Comparing methods with experiment: lattice constant c

KSrCO3F (P-6m2). Calculations give 4.695 Å with PBEsol, 4.766 Å with PBE and 4.716 Å with r2SCAN. In the lab it is 4.696 Å (293 K, diffraction).

CaHI (P4/nmm). Calculations give 9.082 Å with HSE06+D3. In the lab it is 8.849 Å (powder, Guinier X-ray diffraction).

LiBaSb (P63/mmc). Calculations give 9.187 Å with r2SCAN and 8.944 Å with PBEsol. Measurements give 9.014 Å (293 K, diffraction).

ZnCl2 (P42/nmc). Calculations give 10.66 Å with PBE+D3(BJ) and 10.61 Å with r2SCAN+D3(BJ). Measurements give 10.6 Å (γ) and 10.67 Å (γ).

NiPbF6 (R-3). Calculations give 14.2 Å with r2SCAN and 14.12 Å with PBEsol. Experiment gives 14 Å.

KAlMo2O8 (P-3m1). Calculations give 7.002 Å with r2SCAN, 7.043 Å with PBEsol and 7.33 Å with PBE. Experiment gives 7.07 Å.

Fe2N (P-31m). Calculations give 4.293 Å with PBEsol. In the lab it is 4.42 Å (diffraction).

Th2Fe17 (R-3m). Calculations give 12.21 Å with PBEsol. Experiment gives 12.472 Å (powder, X-ray diffraction), 12.469 Å (rhombohedral), 12.476 Å (diffraction) and 12.47 Å.

UCo3 (R-3m). Calculations give 23.85 Å with r2SCAN and 23.71 Å with PBEsol. In the lab it is 24.317 Å (PuNi3 type, X-ray diffraction).

KBe3MnF9 (P-6c2). Calculations give 9.936 Å with PBE+U. Experiment gives 9.761 Å (benitoite type, X-ray powder diffraction).

CsAu3Se2 (P-3m1). Calculations give 5.708 Å with PBE, 5.763 Å with HSE06 and 5.353 Å with r2SCAN. Measurements give 5.205 Å (single crystal, single-crystal diffraction).

HfRhSn (P-62c). Calculations give 7.219 Å with r2SCAN. Measurements give 7.148 Å (single crystal, single-crystal X-ray diffraction).